Calculated properties

InAl2BN4 (P-42m), +3% biaxial strain in the (001) plane by DFT (PBEsol) → volume 10.5 A^3/atom
Cu3Al3SiSe8 (P-4) by hybrid DFT (HSE06) → volume 22.6 A^3/atom
FeNi4Ge3 (P4/mmm) by hybrid DFT (HSE06) (remark: doubtful) → volume 12.4 A^3/atom
Al2BAs2Sb (Imm2, #44) by PET-OMat-S+D3(BJ) (machine-learned potential) → volume 21.2 A^3/atom
Rb2Li2TeSe (Imma, #74) by DFT (LDA) → volume 27.2 A^3/atom
Hf5ZrO3 (P31m, #157) by DFT (PBEsol) → volume 15.1 A^3/atom
Sb2AsP9 (P1) by optB88-vdW → volume 22.5 A^3/atom
Cu2SnSb (R-3m, #166) by DFT (r2SCAN) → volume 19.5 A^3/atom
Ba4GeP (P4/mmm) by MACE-MPA-0 (machine-learned potential) → volume 40.0 A^3/atom
ZrTiTe4 (P2/m, #10), -2% [001] uniaxial strain by HSE06+D3(BJ) → volume 25.7 A^3/atom
Hg3GeS4 (P1, #1) by r²SCAN+D3(BJ) → volume 23.5 A^3/atom
Hf4ZrS9Te (P3m1, #156), +3% [11-20] uniaxial strain by HSE06+D3(BJ) → volume 22.3 A^3/atom
MgHgSiGeAs4 (I-4) by optB88-vdW → volume 25.7 A^3/atom
CdS (R3m) by DFT (r2SCAN) → volume 25.4 A^3/atom; vs measured: CdS (F-43m): volume = 24.81 Å³/atom (diffraction)
Ga2S2Te (I41md) by DFT (r2SCAN) → volume 26.1 A^3/atom
ReFe2Ni (P4/mmm), at 2.5 GPa by SOGGA (remark: doubtful: it relaxed to a cell whose proportions differ from the given one's by over 8%) → volume 11.0 A^3/atom
SrCa3Ge4 (Cm) by DFT (r2SCAN) → volume 25.7 A^3/atom
zirconia (ZrO2) (P4_2/nmc, #137), external pressure of 15 GPa by DFT (PBEsol) → volume 10.4 A^3/atom; vs measured: ZrO2 (P42/nmc) at ambient pressure: volume = 11.16 Å³/atom (diffraction)
Li2SnPbSe3 (Cm) by PET-OMAD-S (machine-learned potential) → volume 24.2 A^3/atom
K2NaLiSSe (Pmm2) by DFT (r2SCAN) → volume 25.3 A^3/atom
Hf2TiN2 (C2/m) by HSE12+SOC → volume 12.8 A^3/atom
InGa4N5 (Imm2) by DFT (r2SCAN) → volume 12.2 A^3/atom
NbMn4Mg (F-43m, #216) by DFT (PBEsol) → volume 12.6 A^3/atom
rubidium aluminate (RbAlO2) (I-42d, #122) by M06-SX → volume 15.5 A^3/atom; vs measured: RbAlO2 (Fd-3m): volume = 15.47 Å³/atom (diffraction)